First-principles data

Within CHGNet 0.3.0 (machine-learned potential), hexagonal W6MoN7 (space group P-6m2, no. 187) ((11-20)-plane biaxial strain: +3%) is found to have an atomic volume of 10.6 Å3/atom.
orthorhombic ordered Sn0.5Ge0.5N (space group Ima2, no. 46) ((001)-plane biaxial strain: +1%) was studied in GGA-PBE, where its harmonic mean of the directional hole effective masses equals 0.654 m₀, its E(ε) − E(0) equals 1.742 meV atom⁻¹ and its average in-plane stress (tensile positive) equals 2.106 GPa.
Within optB88-vdW, In2AlAs2Sb (space group Imm2) (+2.4% uniaxial strain along [001]) is found to have an E(ε) − E(0) of 2.496 meV atom⁻¹ and a uniaxial stress (tension positive) of 1.165 GPa.
monoclinic ScAl3O6 (space group Pm, no. 6) (at the lattice parameters of GaAl3O6) was studied in GGA-PBEsol (remark: doubtful), where its harmonic mean of the directional hole effective masses equals 2.218 m₀.
cubic ordered Si0.125Ge0.875 (space group P-43m, no. 215) was studied in r2SCAN+rVV10, where its ν_VRH equals 0.208, its empirical Vickers hardness estimate equals 8.672 GPa, its isotropic aggregate VP equals 5.594 km s⁻¹, its vt (polycrystal) equals 3.396 km s⁻¹ and its Debye temperature derived from elastic moduli equals 396.5 K.
Within GGA-PBEsol, Hg4Cr2As3I3 (space group Pm) (-1.5% biaxial strain in the (100) plane) is found to have a N(E) within ~0.4 eV of EF of 0.249 states/eV per atom, a DOS spin polarization near EF of 71.52 %, a max. atomic spin moment ms of 3.777 μ_B, an E(ε) − E(0) of 1.598 meV atom⁻¹ and an average in-plane stress (tensile positive) of -0.481 GPa.
Within HSE06@PBE, trigonal Tl2BiAsSnS6 (space group P3, no. 143) is found to have a theoretical direct band gap of 1.781 eV.
Within PBE+D2, Mg4N (space group Pm-3m) is found to have an atomic volume of 16.1 Å3/atom.
Within PET-MAD-S 1.6 (machine-learned potential), orthorhombic Ca3PSb (space group Pmm2, no. 25) ((010)-plane biaxial strain: -0.75%) (remark: without LO-TO splitting) is found to have a highest Γ-point phonon frequency of 282 cm⁻¹.
hexagonal In6SbBi (space group P-6m2, no. 187) was studied in GGA-PBE, where its atomic volume equals 31.6 Å3/atom.
Within PBE+D3(BJ), sphalerite ZnTe (-1.5% strain applied along the [110] axis) is found to have an atomic volume of 28.0 Å3/atom. When unstrained ZnTe (F-43m) is measured, the volume is 28.22 Å³/atom (diffraction).
tetragonal Ta2O5 (space group I4/mmm, no. 139) (at p = 2.5 GPa) was studied in LDA, where its atomic volume equals 18.0 Å3/atom. In the lab, Ta2O5 (Pmmm) at ambient pressure shows a volume of 12.73 Å³/atom (diffraction).
trigonal ordered WS1.5Se0.5 (space group P3m1, no. 156) was studied in PBE+D3(BJ), where its C33 equals 68.19 GPa, its C44 equals 22.48 GPa and its ν_VRH equals 0.197.
SiC (space group R3m) was studied in PET-OMAD-S (machine-learned potential) (remark: doubtful: it includes the strain energy of another functional's geometry), where its E_f equals 0.30 eV/atom. Measurements on SiC (cubic, beta, F-43m) find a formation enthalpy of -65.3 kJ/mol, or -0.338 eV/atom (298.15 K).
TaW2MoS8 (space group P3m1) was studied in PBE+D3(BJ), where its E_f equals -1.02 eV/atom.
Within GGA-PBEsol, orthorhombic AuCuHgI4 (space group P222, no. 16) (at the lattice parameters of AgCuHgI4) is found to have a harmonic mean of the directional hole effective masses of 0.365 m₀.